DFT results

LiMnP3O9 (space group P212121) by r²SCAN+U (remark: the magnetic order is undecided) => maximum local magnetic moment 4.28 Bohr magnetons, saturation magnetic polarisation Js 0.00 T, FM stabilisation energy against the most favourable competing order 0.0 meV per magnetic atom
BaZr2N3 (space group P-3m1), (0001) surface by DFT (r2SCAN) => vacuum work function 2.79 eV
pyrite-type SiO2 by PBE0 (remark: without LO-TO splitting) => highest Γ-point phonon frequency 843 cm^-1 [experiment: SiO2 (rutile (stishovite), P42/mnm): highest zone-centre phonon 967 cm⁻¹ (Raman scattering)]
CdNi4Pr (space group F-43m) by DFT (r2SCAN) (remark: 4f moments left out) => maximum local magnetic moment 0.25 Bohr magnetons, saturation magnetic polarisation Js 0.10 T, absolute DOS spin polarization at EF 47 %, FM stabilisation energy against the most favourable competing order 5 meV per magnetic atom
CrCuO4 (space group P-1), (001) slab by r²SCAN+U+rVV10 => ionization energy 8.19 eV
Cu24As7S32At (space group Cm) by r²SCANh => total magnetic moment per atom 0.00 μB/atom
ReAs2 (space group P63/mmc), face: (0 0 1) by a learned potential, on slabs that it relaxed and DFT didn't => mean surface energy γ of the equilibrium morphology (slabs relaxed by ML force field, not by DFT) 0.56 J m⁻², percentage area of the dominant form in the equilibrium habit, from slabs optimised with a machine-learned interatomic potential and not DFT 71 %, Wulff shape flatness (MLIP-relaxed slabs, no DFT relaxation) 1.06, elongation of the Wulff construction from slabs optimized with a machine learning interatomic potential but not with DFT 1, sphericity of the equilibrium crystal shape from slabs relaxed with a machine-learning potential rather than DFT 0.90, area fraction of {001} facets in the Wulff shape (MLIP-relaxed slabs, no DFT relaxation) 29 %
RbB5C (space group P4/m) by r²SCAN+rVV10 => bulk modulus K 154 GPa
Sn3PbO8 (space group Cmmm) by G0W0 from r²SCAN, before the exciton => calculated fundamental gap from G0W0 without electron–hole interaction 2.12 eV
Au4KCs4Br (space group P4/mmm), Ca(K) by the study of a defect (r²SCAN+rVV10, against HSE06's band edges) => defect formation enthalpy at mid-gap EF under the growth conditions most favourable to the defect 0.02 eV
NiTi3 (space group Pm-3n) by DFT (r2SCAN) (remark: the magnetic order is undecided) => maximum local magnetic moment 0.37 Bohr magnetons, saturation magnetic polarisation Js 0.00 T, absolute DOS spin polarization at EF 0.00 %, FM stabilisation energy against the most favourable competing order -2 meV per magnetic atom
Bi2Pd5Hf (space group I4/mmm), (001) slab by DFT (r2SCAN) => γ_surf 0.13 J m⁻²
Al7In3Sb10 (space group C222) by DFT (r2SCAN) => ε∞ (r2SCAN) 11.18
Al10Si2O19 (space group Pm) by DFT (r2SCAN) => total magnetic moment per atom 0.00 μB/atom
AlCu4Pt4 (space group I4/mmm) by DFT (r2SCAN) => calculated density 14.42 g/cm3, formation energy with respect to competing phases 120 meV per atom, cohesive energy 4.97 eV/atom, N(EF) 0.41 per eV per atom
V6Al4MgLiO16 (space group R-3m) by DFT (r2SCAN) => ΔEf -2.87 eV/atom
Pt6Mn13Sb13 (space group R3) by DFT (r2SCAN) => G 25 GPa, modulus of elasticity 68 GPa
Rb2TeO4 (space group C2/m) by hybrid DFT (HSE06) => volume per atom 21.5 Å3/atom
Pt4NiTe4 (space group P2/m) by DFT (r2SCAN) => ΔEf -0.30 eV/atom
Cd2Ca3O5 (space group R-3m) by r²SCAN+rVV10 => G 66 GPa, modulus of elasticity 169 GPa
GeSb2O7 (space group C2/c) by DFT (r2SCAN) => volume per atom 10.8 Å3/atom
Te2Se (space group P-3m1) by r²SCAN+rVV10 => total magnetic moment per atom 0.00 μB/atom
Sc5Se6S2 (space group R-3m) by r²SCAN+rVV10 => total magnetic moment per atom 0.00 μB/atom
V2ThSi2N (space group P4/mmm) by DFT (r2SCAN) => G 117 GPa, modulus of elasticity 281 GPa
CoFe3MnAs4 (space group Cm) by DFT (r2SCAN) (remark: the magnetic order is undecided) => total magnetic moment per atom 0.00 μB/atom
Zn12Mg3GeF32 (space group C2), (11-1) slab by r²SCAN+rVV10 => γ_surf 0.73 J m⁻²
Ca3CdO4 (space group I4/mmm), (100) surface by the study of adsorption in HSE06 (starting from r²SCAN's structures) (remark: at this coverage) => hybrid-DFT (HSE06) adsorption energy for *H 0.62 eV
LiBaLaWO6 (space group P21) by hybrid DFT (HSE06) => ΔEf -2.81 eV/atom
AlIn7As8 (space group F-43m) by hybrid DFT (HSE06) => calculated energy band gap 0.70 eV
La2SiO4Te (space group Pbcm), (011) slab by DFT (r2SCAN) => γ_surf 0.69 J m⁻²
Be2Ge2AsP3 (space group Pc), (010) slab, slab: large by the study of adsorption in HSE06+D4 (starting from r²SCAN's structures) => energy of adsorption of CO from the D4-corrected HSE06 hybrid functional -0.85 eV
GaAcN2 (space group P4/nmm) by hybrid DFT (HSE06) => calculated energy band gap 0.54 eV